DFT results

At the PBEsol level, Hf(CN2)2 in Fddd shows a density of 5.94 g/cm³ and an energy above the lowest-energy combination of other phases of 79 meV per atom.
At the r²SCAN level, Mo2Pt in Cmcm shows a net spin moment of 0.0 μB per atom.
At the r²SCAN+U level, KNiO2 in P-1 (temperature: 300) (remark: without scattering by spins) shows a lattice thermal conductivity along the most conductive direction at 300 K (BTE, r2SCAN+U) of 9.65 W m-1 K-1, a κ_l,avg (300 K, isotopically pure, BTE, r²SCAN+U) of 4.81 W m-1 K-1, a r2SCAN+U phonon thermal conductivity in the a direction at 300 K from Boltzmann transport theory of 2.78 W m-1 K-1, a κ_lat,b (300 K, BTE, r²SCAN+U) of 1.98 W m-1 K-1 and a r²SCAN+U Boltzmann transport lattice thermal conductivity κ_lat along [001] at 300 K of 9.65 W m-1 K-1.
At the r²SCAN level, the (100) surface of OsIr3Al4 in Im-3m shows a work function φ of 4.3 eV.
At the HSE06 level, CdIn2S4 in Fd-3m shows a volume of 23 A^3/atom. Measurements on it find a volume of 22.48 Å³/atom (diffraction).
At the PBEsol level, MgZr2N3 in C2/c shows a theoretical bandgap energy of 0.0 eV.
According to r²SCAN, Sr3MoO6 in P2_1/c has a modulus of rigidity of 46 GPa and a Young's modulus of elasticity of 121 GPa.
According to r²SCAN, V2ReMn in P4/mmm has a modulus of rigidity of 110 GPa and a Young's modulus of elasticity of 267 GPa.